Within r2SCAN, a (105) slab of Fe5 Ni2 (space group I4/mmm) is found to have an E_surf of 2.4 J m-2. Ba1 K1 P1 S4 (space group Pnma) was studied in r2SCAN, where its formation energy from the elements equals -1.4 eV atom⁻¹. Co1 Mn1 O12 V4 (space group C2/m) was studied in r2SCAN+U, where its incompressibility equals 67 GPa. Ho4InSe2 (space group Cmcm) was studied in r2SCAN+rVV10, where its formation energy from the elements equals -1.3 eV atom⁻¹. Within r2SCAN, Fe2 K3 Na1 O8 (space group P-3m1) is found to have a shear modulus G of 20 GPa and a Young's modulus of 51 GPa. Ag3 O4 Sb1 (space group C2221) was studied in r2SCAN+rVV10, where its formation energy from the elements equals -0.8 eV atom⁻¹. Within HSE06+D3, Ag2ZnGeTe4 (space group I-4) is found to have a formation energy from the elements of -0.2 eV atom⁻¹. CsNaCdS2 (space group I-4m2) was studied in r2SCAN, where its total magnetic moment per atom equals 0.0 μB per atom. Within r2SCAN, Nb7Ru6B8 (space group P6/m) is found to have a volume per atom of 12 A^3/atom. Within r2SCAN+rVV10, Ba2ScCl7 (space group P21) is found to have a crystallographic density D_x of 3.43 g/cm^3, a signed distance to the hull of all other phases (positive above) of 8 meV atom⁻¹ and a cohesive energy of 4.60 eV atom⁻¹. Within r2SCAN, a (21-30) slab of covellite copper(II) sulphide (space group P63/mmc) is found to have an E_surf of 0.5 J m-2. The (001) surface of V3Se2 (space group I4/mmm) was studied in r2SCAN+rVV10, where its vacuum work function equals 4.3 eV. Experiment gives AlAsO4 (trigonal, P3121) a bulk modulus of 36 GPa. Within r2SCAN, aluminum orthoarsenate (space group I41md) is found to have an incompressibility of 233 GPa. Within r2SCAN, ordered ZnSe0.5S0.5 (space group I-42d) is found to have a formation energy from the elements of -0.9 eV atom⁻¹. Al1 O6 Y3 (space group Cmc21) was studied in r2SCAN, where its volume per atom equals 13 A^3/atom. Within r2SCAN, N4 Y1 Zr3 (space group Pm-3m) is found to have an incompressibility of 239 GPa. Nb1 Sb1 Te1 (space group C2/m) was studied in r2SCAN+rVV10, where its total magnetic moment per atom equals 0.0 μB per atom. BaSr4O5 (space group C2/m) was studied in HSE06, where its calculated E_g equals 4.4 eV. A (211) slab of Co1 V1 (space group Pm-3m) was studied in r2SCAN, where its vacuum work function equals 4.0 eV. C1 F1 O2 Rb1 (space group P21/c) was studied in r2SCAN, where its crystallographic density D_x equals 2.82 g/cm^3, its signed distance to the hull of all other phases (positive above) equals 6 meV atom⁻¹ and its cohesive energy equals 4.95 eV atom⁻¹. aluminium (space group P6/mmm) was studied in r2SCAN, where its formation energy from the elements equals 0.3 eV atom⁻¹. Within r2SCAN, Cs2 Ge1 Li2 O4 (space group P-1) is found to have a crystallographic density D_x of 4.59 g/cm^3, a signed distance to the hull of all other phases (positive above) of -23 meV atom⁻¹ and a cohesive energy of 4.17 eV atom⁻¹. In the lab, Ge1 Ir1 (Pnma) shows a volume of 15.37 Å³/atom (diffraction). Ge1 Ir1 (space group Pnma) was studied in PBEsol, where its volume per atom equals 15 A^3/atom. Within r2SCAN+U, As1 Cu1 O4 Pb1 (space group P-1) is found to have a shear modulus G of 18 GPa and a Young's modulus of 44 GPa. Within r2SCAN, Mn1 O20 Ru4 Sr10 (space group I4/mmm) is found to have a shear modulus G of 79 GPa and a Young's modulus of 200 GPa. Experiment gives Bi2 Ge1 Te4 (R-3m) a band gap of 0.23 eV. Within HSE06, Bi2 Ge1 Te4 (space group R-3m) (remark: without spin-orbit coupling) is found to have a calculated E_g of 1.0 eV. A (310) slab of Bi2 O10 Te3 (space group C2/c) was studied in r2SCAN, where its E_surf equals 0.2 J m-2. Fe3SnGe2 (space group P6/mmm) was studied in r2SCAN, where its max. atomic moment equals 2.42 μB, its saturation magnetization equals 0.00 T, its absolute spin polarisation at the Fermi level equals 0.00 % and its energy by which FM order is favored over the best competing order equals -15 meV per magnetic atom. Ir1 La1 Ni1 O6 (space group P1) (double counting: following, bands: pbesol, kelvin: 600) was studied in PBEsol+DMFT at 600 K, where its DMFT magnetic-ion character of the band-edge states (lesser of the two edge values, 0 if there is no gap or a broad band defines it) equals 0.00 %. A (10-10) slab of Fe3 Lu2 O7 (space group P63/mmc) was studied in r2SCAN, where its vacuum work function equals 4.2 eV. ZnIn2SnP4 (space group I-42m) was studied in r2SCAN, where its volume per atom equals 24 A^3/atom. Within r2SCAN, D019 Mg3Al is found to have a crystallographic density D_x of 2.01 g/cm^3, a signed distance to the hull of all other phases (positive above) of 19 meV atom⁻¹, a cohesive energy of 2.17 eV atom⁻¹ and a density of states at the Fermi energy of 0.47 per eV per atom.